We ran r²SCAN on Ni3Pt3Ga2 (space group Pmmm) and found that its bulk modulus is 216 GPa.
We ran r²SCAN on cubic perovskite SrSiO3 and found that its bulk modulus is 229 GPa. In the lab, it shows a bulk modulus of 211 GPa (diamond-anvil cell P-V data).
When Cu2C5NH4SBr (space group Pc) is calculated with r²SCAN, the bulk modulus is 26 GPa.
We ran r²SCAN on ZrHf3Sc4N8 (space group R-3m) and found that its bulk modulus is 242 GPa.
We ran r²SCAN on NiCo3Hf2 (space group R-3m) and found that its bulk modulus is 177 GPa.
When Pd5Au2Te (space group I4/mmm) is calculated with r²SCAN, the bulk modulus is 158 GPa.
We ran r²SCAN on Pt2ZrMgSb2 (space group I-42d) and found that its bulk modulus is 122 GPa.
When Fe2CaSi4O12 (space group C2) is calculated with r2SCAN+U, the bulk modulus is 120 GPa.
We ran r²SCAN on Al2In2Ba (space group I4/mmm) and found that its bulk modulus is 48 GPa.
When Sr2La4P3O2 (space group I4/mmm) is calculated with r2SCAN+rVV10, the bulk modulus is 73 GPa.
We ran r²SCAN on AgNbZr2 (space group P4/mmm) and found that its bulk modulus is 113 GPa.
When NaReO4 (space group I41/a) is calculated with r²SCAN, the bulk modulus is 32 GPa.
When C10H6CuN6O8 (space group P-1) is calculated with r2SCAN+rVV10, the bulk modulus is 20 GPa.
We ran r²SCAN on Pd3NiY4 (space group Pm) and found that its bulk modulus is 88 GPa.
We ran r²SCAN on Na3Sc(BO3)2 (space group P21/c) and found that its bulk modulus is 81 GPa.
When Mn2Fe(CN)6 (space group P-31m) is calculated with r²SCAN, the bulk modulus is 72 GPa.
When Al3Cu2IrSc3 (space group P-62m) is calculated with r²SCAN, the bulk modulus is 113 GPa.
When W2VAlO8 (space group P2/c) is calculated with r2SCAN+U, the bulk modulus is 230 GPa.
We ran r²SCAN on Zr3RhIr2Ga3 (space group P-62m) and found that its bulk modulus is 172 GPa.
We ran r2SCAN+rVV10 on Al2BiP (space group I-42d) and found that its bulk modulus is 66 GPa.
When L10 HgPt is calculated with r²SCAN, the bulk modulus is 164 GPa.
When Ta2Nb5Mo (space group I4/mmm) is calculated with r²SCAN, the bulk modulus is 192 GPa.
When BeMgS2 (space group P-4m2) is calculated with r²SCAN, the bulk modulus is 76 GPa.
When Fe4GeO8 (space group C2/m) is calculated with r2SCAN+U, the bulk modulus is 164 GPa.